First-principles data

compound  space group  system  theory  V/N [Å^3/atom]  experiment
LaFCl2  R3m  at 8 GPa  rev-vdW-DF2  20  -
LaPdGaSi  Cmcm  -  HSE  20  -
Ge6Se5Te  C2/m  +3% uniaxial strain along [100]  GGA-PBEsol  22  -
C6H12N3OP  R3m  at p = 4 GPa  HSE06+D3  7  C6H12N3OP (R3m) at ambient pressure: volume 7.89 Å³/atom (diffraction)
NaCl-type tin(II) selenide  -  at p = 2 GPa  HSE  26  SnSe (Fm-3m) at ambient pressure: volume 27.27 Å³/atom (diffraction)
MoTiNbS6  P3m1  (0001)-plane biaxial strain: -1%  rVV10  19  -
bcc elemental antimony  -  at p = 4 GPa  vdW-DF  28  Sb (R-3m) at ambient pressure: volume 29.96 Å³/atom (4 K, diffraction)
CuZr2AsP  P3m1  at p = 7.5 GPa  HSE  16  -
Al3Ag2IrHf3  P-62m  at p = 12 GPa  r²SCAN  17  -
ordered SnS0.2Se0.6Te0.2  I4mm  at p = 1.5 GPa  GGA-PBEsol  26  -
BiSnAu  R-3m  -  rev-vdW-DF2  28  -
ScAl6GaN8  P3m1  -  GGA-PBEsol  11  -
ordered BaCuP0.5As0.5  P-6m2  -  PET-OMAD-S (machine-learned potential)  23  -
SnC  P63mc  +0.8% uniaxial strain along [11-20]  DFT-LDA  16  -
C6H18B3Cl6N3Ge3  R3c  -  rVV10  13  -
CsAlS2  C2/c  -  HSE  32  -
TaTi  Pmmn  -  r²SCAN  18  -
FeAcKH6  P3m1  -  PET-OMat-S (machine-learned potential)  12  -
FeGa4  P4/mmm  -  PET-OMat-S (machine-learned potential)  17  -
TlAg2CsSe2  P-3m1  -  PET-OMat-S (machine-learned potential)  30  -
In2FeYb  Cmcm  -  r²SCAN  22  -
SnNbMo2S8  Amm2  -  r2SCAN+D3(BJ)  20  -
Cu2SrGeSb2  P-3m1  (0001)-plane biaxial strain: -2%  GGA-PBEsol  22  -
Au6LiCoMn  Cm  -  SevenNet-0 (machine-learned potential)  17  -
Sc3In2N5  Immm  +1.5% biaxial strain in the (100) plane  GGA-PBEsol  12  -
LaNiAs2  P4/nmm  -1% biaxial strain in the (001) plane  HISS+SOC  20  -
CuCo3NbTa  R3m  -  GGA-PBEsol  12  -
In2NiAg  P3m1  at p = 12 GPa  PET-OMAD-S (machine-learned potential)  17  -
Cs2GeClBr3  Immm  (001)-plane biaxial strain: -1%  GGA-PBEsol  36  -
SrNa2Se2  P-3m1  -  HSE  28  -
ordered Ba0.5Sr0.5RuO3  Imm2  +1.5% axial strain in the [001] direction  r²SCAN  13  -
Zr4SnS10  C2/m  -  rev-vdW-DF2  23  -